DFT results

Compound, Symmetry, Case, Method, Volume [Å³ per atom], measured
rhombohedral Hf3Mo2C2N3, #160, at a pressure of 2.5 GPa, SevenNet-l3i5 (machine-learned potential), 11.3, -
YTaO4, P-4m2, at 7.5 GPa, DFT-r2SCAN, 11.0, YTaO4 (P2/c) at ambient pressure: volume = 12.21 Å³/atom (diffraction)
orthorhombic Li2GeTe3, #44, -, DFT-HSE06, 30.1, -
monoclinic Ga2AlAsSe3, #8, -, DFT-HSE06, 24.7, -
pyrite-type lead dioxide, -, +3% strain applied along the [001] axis, DFT-r2SCAN, 13.1, unstrained PbO2 (P42/mnm): volume = 13.87 Å³/atom (diffraction)
trigonal HfTi2Te6, #162, "P-31m-type order, 33% pairs of dissimilar atoms", r2SCAN+D3(BJ), 28.1, -
hexagonal La6CoSn2, #189, +0.75% (0001) biaxial strain, DFT-HSE06, 31.2, -
trigonal GaAl3AsSb3, #156, -, DFT-r2SCAN, 27.9, -